First-principles data

Task: estimate the PET-OMat-S (machine-learned potential) result for Li₆CS (P6̄m2) (remark: without LO-TO splitting).
Answer: ω_max(Γ) 561 cm^-1

Task: estimate the PET-OMAD-S (machine-learned potential) result for rock-salt NbC (Fm3̄m) (remark: without LO-TO splitting).
Answer: ω_max(Γ) 517 cm^-1
Experimentally, it has a zone-centre TO phonon of 17 THz (zone-centre optical mode, TO and LO not distinguished).

Q: What does MACE-MPA-0 (machine-learned potential) give for HfNbTi2O8 (P2) (remark: without LO-TO splitting)?
A: The ω_max(Γ) is 639 cm^-1.

Q: What does rev-vdW-DF2 give for YGaN₂ (R3̄m) (remark: without LO-TO splitting)?
A: The ω_max(Γ) is 573 cm^-1.

Q: What does PBE give for wurtzite AlAs (remark: without LO-TO splitting)?
A: The ω_max(Γ) is 349 cm^-1.
When AlAs (zinc blende, F-43m) is measured, the highest zone-centre phonon is 363 cm⁻¹ (Raman).

Task: estimate the r²SCAN result for LaFeSi (P4/nmm) (uniaxial ε_[001] = -4.5%, ε_⊥ = 0) (remark: without LO-TO splitting).
Answer: ω_max(Γ) 384 cm^-1

Task: estimate the PBE result for SiSn (P6₃mc) (uniaxial strain ∥ [11̄00]: +2%) (remark: without LO-TO splitting).
Answer: ω_max(Γ) 330 cm^-1

Q: What does PBE give for KNbO3 (Amm2) (-1% uniaxial strain along [100]) (remark: without LO-TO splitting)?
A: The ω_max(Γ) is 619 cm^-1.
Experimentally, unstrained KNbO3 (orthorhombic perovskite, Amm2) has a highest zone-centre phonon of 600 cm⁻¹ (ceramic, 300 K, Raman).

Task: estimate the MACE-MPA-0 (machine-learned potential) result for La₃Ti₂AlO₉ (P4/mmm) (remark: without LO-TO splitting).
Answer: ω_max(Γ) 660 cm^-1

Q: What does rVV10 give for α-SnS (Pnma) (under biaxial strain of -1.2% in the (100) plane) (remark: without LO-TO splitting)?
A: The ω_max(Γ) is 264 cm^-1.

Q: What does PBEsol give for 3C-SiC (F4̄3m) (+3% (110) biaxial strain, out-of-plane dimension fixed) (remark: without LO-TO splitting)?
A: The ω_max(Γ) is 753 cm^-1.
As measured, unstrained SiC (3C (zinc blende), F-43m) has a highest zone-centre phonon of 797.5 cm⁻¹ (292 K, FTIR reflectance).

Q: What does PBEsol give for TiWAs₂ (Imm2) (under biaxial strain of -0.5% in the (010) plane) (remark: without LO-TO splitting)?
A: The ω_max(Γ) is 345 cm^-1.